First-principles data

Crystal	Symmetry	Case	Functional	Remark	Result	observed
CsCl-type ruthenium aluminide	-	-	DFT-PBEsol	-	electronic density of states near the Fermi level (within about 0.4 eV) 0.760 states/eV per atom	-
LiAuCuIn	F-43m, no. 216	neutral antisite indium on the gold sublattice (In_{Au}), cell size N_atoms = 32	PBE+D4	-	electronic density of states near the Fermi level (within about 0.4 eV) 0.265 states/eV per atom	-
C14 Be2V	P63/mmc, no. 194	(10-10) facet, thickness t = 3.8 Å	DFT-PBE	doubtful: it includes the strain energy of another functional's geometry	surface energy 3.3 J m-2	-
CuAl3	C2/m, no. 12	tin-on-aluminum substitution (Sn_{Al}) (next to 8 Al and 4 Cu), 1 out of 27	DFT-PBEsol	-	electronic density of states near the Fermi level (within about 0.4 eV) 0.343 states/eV per atom	-
MoFe	Cmme, no. 67	(0 1 0) facet, thickness t = 8.3 Å	DFT-PBE	-	electronic density of states near the Fermi level (within about 0.2 eV) 0.847 states/eV per atom; near-E_F spin polarization -12.55 %; highest spin moment of any atom 2.647 μ_B	-
MoGeSi	I4mm, no. 107	(1 0 0) facet, thickness t = 11.4 Å	MACE-MPA-0 (machine-learned potential)	-	surface energy 2.1 J m-2	-
3R-MoSSe	-	ultrathin sheet, 2 ML	HSEsol	-	calculated band gap 1.4 eV	MoSSe (P3m1): optical gap = 1.68 eV (film, 1 layer, photoluminescence)
Si2GeN4	P21/m, no. 11	-	DFT-PBE	-	cell length a 7.788 Å; unit cell dimension b 2.983 Å; c-axis length 7.819 Å	-
SnSi3	P3m1, no. 156	gallium-on-tin substitution (Ga_{Sn}), 1 out of 9	DFT-r2SCAN	-	substitution energy E_sub -0.4 eV	-
CoAuSi2	Pmn21, no. 31	-	DFT-PBE	-	formation energy per atom -0.1 eV/atom	-
La3YO4I4	I4mm, no. 107	-	PBE+D3(BJ)	-	cell volume per atom 25 Å³/atom	-
aluminium chloride (AlCl3)	C2/m, no. 12	ultrathin sheet, 2 ML	PBE+rVV10L	-	electron affinity 2.4 eV	-
Zr3Al	-	(0001) slab, film thickness ~10 Å	DFT-r2SCAN	-	electronic density of states near the Fermi level (within about 0.2 eV) 1.438 states/eV per atom	-
NbMnGe4	C2/m, no. 12	(1 0 0) facet, thickness t = 12.6 Å	DFT-PBE	-	electronic density of states near the Fermi level (within about 0.2 eV) 0.570 states/eV per atom; near-E_F spin polarization 4.56 %; highest spin moment of any atom 2.164 μ_B	-
PbRe2O6	R-3m, no. 166	aluminum-on-rhenium substitution (Al_{Re}), 1 out of 6	MACE-MPA-0 (machine-learned potential)	-	substitution energy E_sub -3.7 eV	-
alumotantite (aluminum tantalate)	-	(0 1 0) facet, thickness t = 16.9 Å	DFT-PBE	-	electron affinity 3.8 eV	-